Crystal, Space group, Case, Method, Remark, Result, measured
Zr2NiAg, No. 225, -, r2SCAN, -, density 7.934 g/cm³; mean nearest-neighbor separation 2.873 Å; lattice parameter a 6.636 Å; average Zr-site bond length (8 nearest neighbors) 2.873 Å, -
SrCdOTe, Cmc21, -, HSE06, -, density 5.382 g/cm³; mean nearest-neighbor separation 2.403 Å; lattice parameter a 4.307 Å; b 14.75 Å; unit-cell parameter c 6.675 Å; mean Cd–neighbor distance (2 nearest neighbors) 2.183 Å, -
KSeO2Cl, No. 11, -, PBEsol, -, "density 2.729 g/cm³; mean nearest-neighbor separation 2.085 Å; lattice parameter a 5.067 Å; b 5.684 Å; unit-cell parameter c 7.839 Å; ∠(a, c) of the conventional cell 90.65 deg", -
LiGa3As2Te2, No. 115, -, HSE06, -, density 4.951 g/cm³; mean nearest-neighbor separation 2.544 Å; lattice parameter a 4.120 Å; unit-cell parameter c 12.27 Å; average Li-site bond length (4 nearest neighbors) 2.703 Å, -
MnCrAlB2, No. 12, -, PBEsol, -, "density 5.731 g/cm³; mean nearest-neighbor separation 1.992 Å; lattice parameter a 5.741 Å; b 5.771 Å; unit-cell parameter c 5.626 Å; ∠(a, c) of the conventional cell 104.8 deg", -
AuCu2In, P4/mmm, -, r2SCAN, -, density 11.88 g/cm³; mean nearest-neighbor separation 2.751 Å; lattice parameter a 4.070 Å; unit-cell parameter c 3.704 Å; average Cu-site bond length (12 nearest neighbors) 2.794 Å, -
SbSO3F, No. 11, -, PBEsol, -, density 3.590 g/cm³; mean nearest-neighbor separation 1.688 Å; b 6.810 Å; unit-cell parameter c 6.422 Å; average Sb-site bond length (7 nearest neighbors) 2.396 Å, -
Ta4NbV2, No. 65, -, r2SCAN, -, density 12.90 g/cm³; mean nearest-neighbor separation 2.640 Å; lattice parameter a 5.093 Å; b 8.622 Å; unit-cell parameter c 5.384 Å; mean V–neighbor distance (4 nearest neighbors) 2.525 Å, -
Si2GeSSe5, No. 156, -, r2SCAN+rVV10, -, density 4.751 g/cm³; mean nearest-neighbor separation 2.465 Å; lattice parameter a 3.491 Å; unit-cell parameter c 18.40 Å; average Si-site bond length (6 nearest neighbors) 2.466 Å, -
Hg4SSeTe2, R3m, -, PBEsol, -, density 7.858 g/cm³; mean nearest-neighbor separation 2.673 Å; lattice parameter a 4.433 Å; unit-cell parameter c 43.53 Å; average Hg-site bond length (4 nearest neighbors) 2.721 Å, -
CaPdAs, No. 187, -, r2SCAN, -, density 5.747 g/cm³; mean nearest-neighbor separation 2.696 Å; lattice parameter a 4.236 Å; unit-cell parameter c 4.117 Å; average Pd-site bond length (3 nearest neighbors) 2.446 Å, -
CrIr3, No. 221, -0.75% biaxial strain in the (110) plane, r2SCAN, -, density 19.15 g/cm³; mean nearest-neighbor separation 2.671 Å; distance from chromium to the closest atom in its first coordination shell 2.671 Å; distance from chromium to the furthest atom in its first coordination sphere 2.701 Å; perpendicular strain ε⊥ along the (110) normal 0.368 %, -
HInSe2, No. 160, -, HSE06, -, density 4.579 g/cm³; mean nearest-neighbor separation 2.051 Å; lattice parameter a 4.075 Å; unit-cell parameter c 20.71 Å; first-shell ⟨d⟩ at the Se site 2.007 Å, -
Zn2Al, No. 65, -, r2SCAN, -, density 5.810 g/cm³; mean nearest-neighbor separation 2.755 Å; lattice parameter a 3.920 Å; b 11.76 Å; unit-cell parameter c 3.912 Å; average Zn-site bond length (12 nearest neighbors) 2.768 Å, -
SrCu2P, No. 119, -, r2SCAN, -, density 5.175 g/cm³; mean nearest-neighbor separation 2.491 Å; lattice parameter a 4.158 Å; unit-cell parameter c 9.121 Å; average Cu-site bond length (2 nearest neighbors) 2.293 Å, -
MgZn3Se4, P3m1, -, r2SCAN, -, density 4.718 g/cm³; mean nearest-neighbor separation 2.465 Å; lattice parameter a 4.048 Å; unit-cell parameter c 13.30 Å; average Se-site bond length (4 nearest neighbors) 2.485 Å, -
Ba2Sc2P2C, I4/mmm, -, PBEsol, -, density 4.520 g/cm³; mean nearest-neighbor separation 2.559 Å; lattice parameter a 4.421 Å; unit-cell parameter c 16.49 Å; average C-site bond length (4 nearest neighbors) 2.210 Å, -
SrPdCu4, No. 216, -, r2SCAN, -, density 8.065 g/cm³; mean nearest-neighbor separation 2.662 Å; lattice parameter a 7.173 Å; average Cu-site bond length (6 nearest neighbors) 2.536 Å, -
Ti4CuAl5, No. 187, -, r2SCAN, -, density 4.086 g/cm³; mean nearest-neighbor separation 2.763 Å; lattice parameter a 2.851 Å; unit-cell parameter c 22.52 Å; average Ti-site bond length (12 nearest neighbors) 2.847 Å, -
K2TeO4, No. 139, -, r2SCAN, -, density 4.299 g/cm³; mean nearest-neighbor separation 2.131 Å; lattice parameter a 3.959 Å; unit-cell parameter c 13.30 Å; average K-site bond length (9 nearest neighbors) 2.830 Å, -
Mg2AgZn2Hg, No. 12, -, r2SCAN, -, "density 7.425 g/cm³; mean nearest-neighbor separation 2.783 Å; lattice parameter a 9.264 Å; b 5.178 Å; unit-cell parameter c 5.573 Å; ∠(a, c) of the conventional cell 125.3 deg", -
In3AlN4, No. 166, -, r2SCAN, -, density 7.676 g/cm³; mean nearest-neighbor separation 2.237 Å; lattice parameter a 3.188 Å; unit-cell parameter c 31.53 Å; average In-site bond length (6 nearest neighbors) 2.304 Å, -
Ca3Tl3SeS2Cl3, Cm, -, r2SCAN+rVV10, -, "density 4.848 g/cm³; mean nearest-neighbor separation 2.843 Å; lattice parameter a 7.060 Å; b 12.22 Å; unit-cell parameter c 8.149 Å; ∠(a, c) of the conventional cell 106.8 deg", -
SrAgIn2Ge, I4mm, -, r2SCAN, -, density 6.652 g/cm³; mean nearest-neighbor separation 2.836 Å; lattice parameter a 4.542 Å; unit-cell parameter c 12.05 Å; average Ag-site bond length (5 nearest neighbors) 2.766 Å, -
Sr2CrWO6, No. 87, -, PBEsol, -, density 7.169 g/cm³; mean nearest-neighbor separation 2.102 Å; lattice parameter a 5.498 Å; unit-cell parameter c 7.772 Å; average Cr-site bond length (6 nearest neighbors) 1.944 Å, "a = 5.526, c = 7.814 Å (10 K, neutron powder diffraction)"
Ca2CoNiIn4, No. 38, -, r2SCAN, "doubtful: a missing or small moment may come from starting with too little spin, or none", density 6.408 g/cm³; mean nearest-neighbor separation 2.722 Å; lattice parameter a 7.557 Å; b 4.302 Å; unit-cell parameter c 10.47 Å; average Co-site bond length (9 nearest neighbors) 2.818 Å, -
BiAlSb2S6, No. 160, -, r2SCAN+D3(BJ), -, density 4.829 g/cm³; mean nearest-neighbor separation 2.623 Å; lattice parameter a 3.800 Å; unit-cell parameter c 55.41 Å; average Al-site bond length (6 nearest neighbors) 2.542 Å, -
PtPbSeTe, No. 31, -, r2SCAN+rVV10, -, density 9.959 g/cm³; mean nearest-neighbor separation 2.600 Å; lattice parameter a 4.172 Å; b 9.350 Å; unit-cell parameter c 5.205 Å; average Pt-site bond length (3 nearest neighbors) 2.533 Å, -
CdSiPBi, No. 24, -, r2SCAN, -, density 5.918 g/cm³; mean nearest-neighbor separation 2.474 Å; lattice parameter a 5.876 Å; b 6.254 Å; unit-cell parameter c 11.62 Å; average Bi-site bond length (4 nearest neighbors) 2.752 Å, -
Mg2LaScMn4Al2, No. 21, -, PBEsol, -, density 4.766 g/cm³; lattice parameter a 5.859 Å; unit-cell parameter c 5.874 Å; mean La–neighbor distance (16 nearest neighbors) 3.197 Å; mean Sc–neighbor distance (16 nearest neighbors) 3.183 Å, -
Y4Co4SiGe3, I4mm, -, r2SCAN, -, density 6.489 g/cm³; mean nearest-neighbor separation 2.541 Å; lattice parameter a 5.629 Å; unit-cell parameter c 13.53 Å; mean Si–neighbor distance (4 nearest neighbors) 2.330 Å; mean Ge–neighbor distance (4 nearest neighbors) 2.420 Å, -
LaTi2MgC, No. 123, -, r2SCAN, -, density 4.569 g/cm³; mean nearest-neighbor separation 2.444 Å; lattice parameter a 4.366 Å; unit-cell parameter c 5.167 Å; average Mg-site bond length (12 nearest neighbors) 3.284 Å, -